formula  symmetry  experimental value  method  cell volume per atom [A^3/atom]
Dy2Te5O13  P-1  volume 15.40 Å³/atom (diffraction)  r2SCAN+rVV10  15.0
monoclinic Ga8O18B4  Cm  -  r2SCAN  11.3